First-principles data

Task: estimate the PBEsol result for TaNbAsP in No. 44.
Answer: lowest optical phonon frequency at Γ (imaginary shown as negative) 157.9 cm-1

Q: What does PBE give for a (10-11) thin film of dititanium monoxide (about 11 Å thick)?
A: The vacuum work function is 3.5 eV.

Q: What does HSE06 give for ordered Si0.5Sn0.5 in No. 44?
A: The calculated bandgap energy is 0.4 eV.

Q: What does PET-OMat-S+D3(BJ) (machine-learned potential) give for ordered AlP0.6As0.4 in No. 160?
A: The mean atomic volume is 21 Å^3/atom.

Q: What does PBEsol give for KO3Cl phase II?
A: The mean atomic volume is 17 Å^3/atom.
As measured, KO3Cl (P21/m) has a volume of 17.05 Å³/atom (diffraction).

Q: What does PBEsol give for a (010) thin film of cobalt nickel silicide (CoNiSi2) (about 12 Å thick (on the ordered crystal's own axes), with Pt for the outermost Co)?
A: The vacuum work function is 4.7 eV.

Task: estimate the PBE result for an isolated sheet of Ga8TeSe3S4.
Answer: average electron effective mass 0.19 m_0

Task: estimate the PBEsol result for the (100) surface plane of magnesium zinc oxide (Mg5ZnO6) in No. 12 (19.0 Å film).
Answer: calculated smallest direct gap 3.340 eV

Q: What does rev-vdW-DF2 give for an isolated sheet of Sn2Ge2SeTe3 in No. 6 (1 layer) (remark: doubtful)?
A: The cleavage energy Ecl is 0.5 J/m².

Task: estimate the PBE result for magnesium cadmium zinc oxide (MgCdZn2O4) in No. 6.
Answer: harmonic mean of the directional hole effective masses 0.607 m_0

Q: What does PBEsol give for the (110) surface of Be2MnCo in Fm-3m (5.6 Å film)?
A: The surface energy γ is 2.9 J/m².

Task: estimate the HSE06@PBE result for a cinnabar-type mercury(II) telluride(10-10) slab (6.8 Å film).
Answer: electron affinity 4.0 eV
When HgTe (F-43m) is measured, the electron affinity is 5.5 eV.

Task: estimate the PBEsol result for the (100) surface plane of calcium manganese cobalt phosphide (CaMnCoP2) in No. 119 (7.6 Å film) (remark: doubtful).
Answer: mean nearest-neighbour distance 2.293 Å, film thickness (nucleus to nucleus) 6.031 Å and smallest interatomic separation 2.091 Å

Task: estimate the LDA result for the (10-10) surface plane of cobalt nickel silicide (CoNi2Si6) in No. 164 (13.2 Å film).
Answer: vacuum work function 4.9 eV

Task: estimate the PBEsol result for O substituting for N in VMoN2 in P-3m1 (1 in 18).
Answer: mean density of states in a window of roughly ±0.4 eV centred on EF 0.474 states/eV per atom

Q: What does PBEsol give for a P-for-B substitution in dinickel boride in No. 140 (1 in 8)?
A: The ΔE_sub is -0.2 eV.

Q: What does rev-vdW-DF2 give for an isolated sheet of Bi2SbGaTe6 in No. 8 (1 layer)?
A: The cleavage energy Ecl is 0.4 J/m².

Task: estimate the PBEsol result for neutral Ni on the Co site in intermetallic CoNi in No. 166 (32-atom cell).
Answer: mean density of states in a window of roughly ±0.4 eV centred on EF 1.163 states/eV per atom, spin polarization ratio near the Fermi energy -68.38 %, net spin magnetic moment per cell 35.61 Bohr magnetons and maximum site-projected spin moment 1.711 Bohr magnetons

Task: estimate the PBE result for hafnium titanium tin oxide (Hf2TiSnO8) in No. 3.
Answer: average distance d_avg from Ti to the 6 nearest atoms 1.999 Å and average distance d_avg from Sn to the 6 nearest atoms 2.083 Å

Q: What does PBEsol give for potassium mercury arsenide (K2HgAs) in No. 194?
A: The mean density of states in a window of roughly ±0.2 eV centred on EF is 0.684 states/eV per atom.

Q: What does HSE06 give for the (010) surface of In2AlPSb2 in Cm (4.4 Å film)?
A: The calculated bandgap energy is 2.1 eV.

Task: estimate the PBEsol result for ScTiBiAlO6 in R3.
Answer: mean atomic volume 11 Å^3/atom

Task: estimate the PBEsol result for a GeSi2C2Sn(11-20) slab in No. 156 (7.0 Å film).
Answer: mean nearest-neighbour distance 1.976 Å, film thickness (nucleus to nucleus) 6.525 Å and smallest interatomic separation 1.775 Å

Task: estimate the PBE result for the (010) surface of LiCoF4 in P21/c (9.6 Å film) (remark: not the ground state).
Answer: valence band maximum below the vacuum level 7.8 eV

Task: estimate the SevenNet-l3i5+D3(BJ) (machine-learned potential) result for fluorite-type strontium dichloride in No. 225.
Answer: E_form -2.7 eV atom⁻¹
In the lab, it shows a formation enthalpy of -828.9 kJ/mol, or -2.864 eV/atom (cubic, 298 K).

Task: estimate the LAK result for the (100) surface plane of magnesium lead oxide (MgPbO2) in No. 129 (8.0 Å film).
Answer: valence band maximum below the vacuum level 5.0 eV

Task: estimate the PBEsol result for a C-for-N substitution (site 1 of 4) in yttrium scandium indium nitride (YSc2InN4) in No. 25 (under +2% of biaxial strain in the (001) plane (on the ordered crystal's own axes), 25% C).
Answer: calculated E_LUMO − E_HOMO 0.000 eV

Task: estimate the PBEsol result for Na4TlCl4Br in No. 12.
Answer: calculated bandgap energy 3.4 eV

Task: estimate the r²SCAN result for the (010) surface plane of tantalum tungsten nitride (TaWN2) in No. 8 (4.5 Å film) (remark: doubtful: it includes the strain energy of another functional's geometry).
Answer: surface energy γ 1.4 J/m²

Q: What does revPBE give for the (100) surface of CaCo2P2 in I4/mmm (3.9 Å film)?
A: The net spin moment is 0.0 μ_B/atom.

Task: estimate the PBEsol+D3 result for an isolated sheet of ordered In0.5Ga0.5S in No. 160 (4 layers) (remark: doubtful).
Answer: valence band maximum below the vacuum level 6.3 eV

Q: What does HSE06 give for cubic perovskite barium ruthenium trioxide?
A: The maximum site-projected spin moment is 1.275 Bohr magnetons.